Compound, Symmetry, System, Method, Remark, Result, expt.
PrTcAl, Imma, -, r2SCAN meta-GGA, -, ΔE_f -0.30 eV per atom, -
NdIr3B2, P6/mmm, (10-11) surface, RPBE, -, ΔE_O (RPBE) -2.007 eV; E_ads of OOH (RPBE) 2.43 eV; RPBE adsorption energy of O relative to that of OOH -4.43 eV, -
Cu3AlSe4, "I-42m, no. 121", "neutral V_Cu, Cu-rich", r2SCAN meta-GGA, -, formation energy E_f 1.32 eV, -
Pd15P2, R-3, -, r2SCAN+rVV10, -, volume per atom 14.7 Å³/atom, volume = 14.65 Å³/atom (diffraction)
LiScGeO4, Pnma, -, TASK, -, calculated TASK band gap indirectness (E_dir − E_g) 0.05 eV, -
inverse trirutile Cr2WO6 (110) surface, "P42/mnm, no. 136", "atoms: relaxed in HSE06, against: GaAs", "HSE06, as a correction to r2SCAN", -, ionization energy (HSE06) 7.95 eV; HSE06 electron affinity 5.13 eV, -
Co3Sn7, Im-3m, "(310) surface, no spin", r2SCAN meta-GGA, -, work function 4.32 eV, -
CuIn3Sb2Te2, P-4m2, -, r2SCAN meta-GGA, -, ΔE_f -0.30 eV per atom, -
BaW2O6, "C2/m, no. 12", -, "derived from HSE06, and from the study of self-trapping (r2SCAN, with the carrier's self-interaction removed), with any spin-orbit correction", -, "calculated bandgap with any SOC correction, minus the depth of the electron polaron level 1.45 eV", -
ScPd2Zn, "I4/mmm, no. 139", neutral V_Pd, r2SCAN with the RPA's correction, -, RPA-corrected E_f(V_Pd) 2.33 eV, -
Sr3SnO5 (100) surface, "I4/mcm, no. 140", -, "HSE06, as a correction to r2SCAN+rVV10", a learned potential puts a cut that couldn't be used 0.15 J/m² lower; the crystal distorts in a learned potential, ionization energy (HSE06) 2.45 eV; HSE06 electron affinity -0.25 eV, -
CsBaI3, "Pnma, no. 62", -, r2SCAN+rVV10, -, net spin moment 0.00 μB/atom, -
CaPdF6, "R-3, no. 148", -, r2SCAN meta-GGA, -, ΔE_f -2.54 eV per atom, -
NdH2Cl, "R-3m, no. 166", -, r2SCAN+rVV10, -, volume per atom 16.1 Å³/atom, -
CaMg6Ga2, "P4/mmm, no. 123", -, r2SCAN meta-GGA, -, minimum anti-site pair energy 0.88 eV, -
Ag3BiTe4 (312) surface, "I-42m, no. 121", -, r2SCAN+rVV10, -, E_surf 0.31 J m⁻², -